DFT results

| formula | space group | system | method | remark | calculated direct gap Eg,dir [eV] | experiment |
|---|---|---|---|---|---|---|
| ScGaO3 | R3c | - | PBE | - | 4.016 | - |
| LaLuO3 | P3m1 | +1.2% biaxial strain in the (0001) plane | TPSS | - | 4.522 | LaLuO3 (Pnma): optical gap = 5.6 eV (at an unstated temperature, on a single crystal) |
| wurtzite SiGe | - | - | PBE0 | - | 1.748 | - |
| GeSi5N8 | I-4 | -1% biaxial strain in the (110) plane | PBEsol | - | 3.790 | - |
| Sn3GeO4 | Cm | - | LDA | - | 1.642 | - |
| MgBr2 | R-3m | - | GW (G0W0 from PBEsol) | - | 6.501 | MgBr2 (P-3m1): band gap = 8.2 eV |
| cubic KAlO2 | - | - | HSE06@PBE | - | 4.611 | - |
| CO2 | P6222 | at 6 GPa | HSEsol | - | 8.603 | - |
| Sc2GaAlO6 | P-6m2 | - | mBJ | - | 5.457 | - |
| Sn2GeSiO8 | C2 | -1% biaxial strain in the (001) plane | PBE | - | 2.663 | - |
| zinc-blende CdS | F-43m | +2% uniaxial strain along [001] | HSE06@PBE | - | 1.987 | unstrained CdS (sphalerite, F-43m): band gap = 2.42 eV (298 K) |
| Ga4AlAs5 | Imm2 | +0.75% uniaxial strain along [010] | PBE0@PBE | - | 2.028 | Al0.2Ga0.8As (alloy, F-43m): band gap = 1.7 eV (film, host layers of quantum well solar cell) |
| cubic CsPbI3 | - | - | HSE06 | - | 1.994 | - |
| Al3AsSb2 | P3m1 | +1.5% biaxial strain in the (11-20) plane | PBEsol | doubtful: the gap is so narrow that the bands may be crossed or inverted | 0.124 | - |
| GeCO4 | P2 | - | HSE06@PBE | - | 5.944 | - |
| In4AlP5 | R3m | on the lattice of In4AlAs5 | optB88-vdW | doubtful: the gap is so narrow that the bands may be crossed or inverted | 0.052 | Al0.2In0.8P (P63mc): band gap = 1.8 eV (nanostructure, 300 K, broad cathodoluminescence peak assigned to the shell) |
| Ga6AlP2As5 | R3m | +2% uniaxial strain along [0001] | r²SCAN | - | 1.126 | - |
| cubic perovskite PbSnO3 | Pm-3m | on the lattice of BaSnO3 | GW (G0W0 from PBE) | - | 3.028 | unstrained PbSnO3 (Fd-3m): band gap = 2.8 eV (powder, UV-vis diffuse reflectance) |
| nantokite (CuCl) | - | +1.5% biaxial strain in the (110) plane | HSE06 | - | 2.295 | unstrained CuCl (F-43m): band gap = 3.5 eV (direct, approximate) |
| zinc-blende GeC | F-43m | -2.25% biaxial strain in the (110) plane | GW (G0W0 from PBEsol) | - | 4.595 | - |
| GaAlPAs | P3m1 | +1% biaxial strain in the (0001) plane | LDA | - | 1.032 | - |
| AlScSi2O7 | C2 | - | PBEsol | - | 4.766 | - |
| ScBiO2Te | I4mm | -2% biaxial strain in the (110) plane | GW (G0W0 from PBE) | - | 2.392 | - |
| AgVO3 | Fd-3m | on the lattice of AgTaO3 | HSE06 | - | 2.104 | - |